Computed values

CsCl-type PbS, under 1.5 GPa pressure; PBEsol+D3; mean Fermi velocity 5.652 10⁵ m/s
BiIn2Ca (No. 123); WC (remark: doubtful); mean Fermi velocity 7.503 10⁵ m/s
AlPt2Ca (No. 123); WC (remark: doubtful); mean Fermi velocity 4.564 10⁵ m/s
IrRu (No. 164), -2% (0001) biaxial strain; r²SCAN; mean Fermi velocity 5.513 10⁵ m/s; energy relative to the unstrained cell 26.11 meV/atom; mean in-plane stress, positive in tension -15.80 GPa
L12-ordered CuAu3; WC; mean Fermi velocity 8.289 10⁵ m/s
SnInSb (No. 107), lattice parameters set to InSnBi values; GGA-PBEsol (remark: doubtful); mean Fermi velocity 9.827 10⁵ m/s
hexagonal close-packed Pt; MS-PBEl; mean Fermi velocity 4.117 10⁵ m/s; energy relative to the fcc structure 66.67 meV/atom
CdZr2Mo (P4/mmm); HSE (remark: doubtful); mean Fermi velocity 4.618 10⁵ m/s
rock salt CdSe, applied [110]–[001] shear of +1.8%; r²SCAN; mean Fermi velocity 3.119 10⁵ m/s; energy relative to the unstrained cell 0.727 meV/atom; shear stress 0.550 GPa
B2 IrAl (Pm-3m), +0.75% uniaxial strain along [001]; HSE (remark: doubtful); mean Fermi velocity 6.425 10⁵ m/s
TiNi2Pt (P4/mmm), +1.5% biaxial strain in the (001) plane; N12; mean Fermi velocity 1.683 10⁵ m/s; energy relative to the unstrained cell 4.921 meV/atom; mean in-plane stress, positive in tension 4.407 GPa
delta-NbN; HSE; mean Fermi velocity 10.22 10⁵ m/s; shear modulus (Hill average) 144.9 GPa; Young's modulus (Hill average) 381.5 GPa; elastic constant C11 731.0 GPa; elastic constant C12 153.5 GPa; elastic constant C44 87.81 GPa; vs experiment: shear modulus = 165 GPa (Voigt average of elastic constants measured by neutron scattering), Young's modulus = 400 GPa (sound velocity), C11 = 608 GPa (295 K, neutron scattering), C12 = 134 GPa (295 K, neutron scattering), C44 = 117 GPa (295 K, neutron scattering)